According to DFT (PBEsol), Fe15Co in Pm-3m, #221 (+2% strain along the [001] axis, no transverse cell relaxation) has a magnetic moment per atom of 2.27 Bohr magnetons per atom.
At the PET-OMAD-S+D3(BJ) (machine-learned potential) level, AgInCl4 in C2/m, #12 ((100) in-plane biaxial strain of +0.75%) shows an energy relative to the unstrained structure of 0.556 meV per atom and a mean biaxial stress (tension positive) of 0.489 GPa.
According to PBE0@PBE, CdF2 in P4_2/mnm, #136 ((001) in-plane biaxial strain of +1.2%) has a calculated minimum direct band gap of 5.658 eV. As measured, unstrained CdF2 (Fm-3m) has a smallest direct gap of 8.4 eV.
According to PBE+D3, Ge5SiN8 in I-4 has a conduction-band effective mass of 0.24 m_0.